Simulation summary

According to PBE, GaAlBN₃ in #156 (remark: doubtful: it includes the strain energy of another functional's geometry) has a ΔHf of -0.85 eV atom⁻¹. At the PBE level, cubic perovskite YAlO₃ in #221 shows a lowest zone-center optical phonon frequency (negative if imaginary) of -97.37 cm⁻¹. At the PBE level, HfZrSi₂O₈ in #1 shows an average volume per atom of 23.5 Å³/atom. At the MACE-MPA-0 (machine-learned potential) level, In2Ga2SbBi3 in Pm (-2.4% biaxial strain in the (001) plane) shows an average volume per atom of 29.1 Å³/atom. At the r2SCAN level, antifluorite Na₂S shows an average volume per atom of 22.7 Å³/atom. When it is measured, the volume is 23.39 Å³/atom (diffraction). At the PBE level, Ni₂Cu₅ in #12 (-2% biaxial strain in the (001) plane) shows an average volume per atom of 11.4 Å³/atom. At the LDA level, a sheet of Bi₂S₃ (-1% biaxial strain in its plane) shows an ionization potential (IP) of 6.46 eV. At the PET-MAD-S 1.6 (machine-learned potential) level, PbSi₅C₆ in #156 (remark: without LO-TO splitting) shows a highest Γ-point phonon frequency of 899 cm⁻¹. According to PBE, MgCdSe₂ in #156 (P3m1 order with 38% unlike pairs) has an energy difference ΔE with respect to the P63mc ordered configuration of -0.894 meV per atom. According to WC, WMnB₈ in #10 has an average DOS within approximately ±0.2 eV of the Fermi level of 0.147 states/eV per atom, a spin polarization near EF of 15.70 % and a largest local spin magnetic moment μ_spin of 0.606 μB. According to PBE, Pt2Si in I4/mmm (+2.4% biaxial strain in the (110) plane, other dimensions held) (remark: without LO-TO splitting) has a highest Γ-point phonon frequency of 281 cm⁻¹. At the LAK level, MoReSe₄ in #187 (remark: doubtful: it includes the strain energy of another functional's geometry) shows a ΔHf of -0.33 eV atom⁻¹.